Computed values

When sulvanite copper niobium sulfide in P-43m is calculated with optB88-vdW, the formation energy from the elements is -0.65 eV per atom.

When Sn3Ce in Pm-3m is calculated with r²SCANh, the G (polycrystalline average) is 26.9 GPa, the E (polycrystalline average) is 70.5 GPa, the Poisson coefficient ν in the isotropic approximation is 0.310, the single-crystal elastic constant C11 is 87.7 GPa, the single-crystal elastic constant C12 is 48.7 GPa and the single-crystal elastic constant C13 is 48.7 GPa. When Sn3Ce (Pm-3m) is measured, the Young's modulus is 69 GPa (nanoindentation) and the C11 is 81 GPa.

When Nb2CAs MAX phase is calculated with BLYP, the G (polycrystalline average) is 108 GPa, the E (polycrystalline average) is 270 GPa, the Poisson coefficient ν in the isotropic approximation is 0.252, the single-crystal elastic constant C11 is 296 GPa, the single-crystal elastic constant C12 is 103 GPa and the single-crystal elastic constant C13 is 131 GPa.

We ran CAM-B3LYP on stannite-type copper cobalt tin sulfide (on the r2SCAN structure) and found that its computed energy band gap is 4.22 eV.

We ran r²SCAN0 on TlInP2Se6 in P-1 and found that its formation energy from the elements is -0.43 eV per atom.

We ran SCAN on Pb2Nb2O15Se4 in C2/c and found that its unit-cell parameter a is 26.666 Å, its unit-cell parameter b is 7.032 Å, its c-axis lattice parameter is 7.691 Å and its unit cell parameter beta is 94.25 deg.

When cesium antimony iodide in P-3m1 is calculated with HSE06+D3, the formation energy from the elements is -1.00 eV per atom.

We ran AM05 on rutile-type nickel fluoride and found that its G (polycrystalline average) is 42.5 GPa, its E (polycrystalline average) is 114 GPa, its Poisson coefficient ν in the isotropic approximation is 0.339, its single-crystal elastic constant C11 is 142 GPa, its single-crystal elastic constant C12 is 106 GPa and its single-crystal elastic constant C13 is 92.5 GPa. Experimentally, NiF2 (P42/mnm) has a shear modulus of 45.9 GPa, a Poisson's ratio of 0.331 (rutile, 300 K, Hill average from single-crystal elastic constants, ultrasonic pulse), a C11 of 145 GPa (300 K, ultrasonic pulse superposition), a C12 of 110.4 GPa (300 K, ultrasonic pulse superposition) and a C13 of 90.9 GPa (300 K, ultrasonic pulse superposition).

When CsSnI3 in Pnma is calculated with rVV10 (remark: it relaxed far from the starting structure), the V/N is 46.3 Å3/atom. Measurements on it find a volume of 43.59 Å³/atom (300 K, diffraction).

We ran vdW-DF3-opt2 on tetradymite-type Sb2Te2Se in R-3m and found that its formation energy from the elements is -0.18 eV per atom.

We ran vdW-DF2 on FeB-type lanthanum monosilicide and found that its unit-cell parameter a is 8.654 Å, its unit-cell parameter b is 4.110 Å and its c-axis lattice parameter is 6.208 Å. In experiments on LaSi (Pnma), a = 8.392, b = 3.999, c = 6.062 Å (X-ray diffraction, on the paper's own axes).

We ran r²SCANh on tetragonal Heusler SnFeRh2 and found that its net magnetization is 1.06 μB per atom. In the lab, SnFeRh2 (I4/mmm) shows a saturation moment per atom of 0.925 μB (tetragonally distorted Heusler, 4.2 K).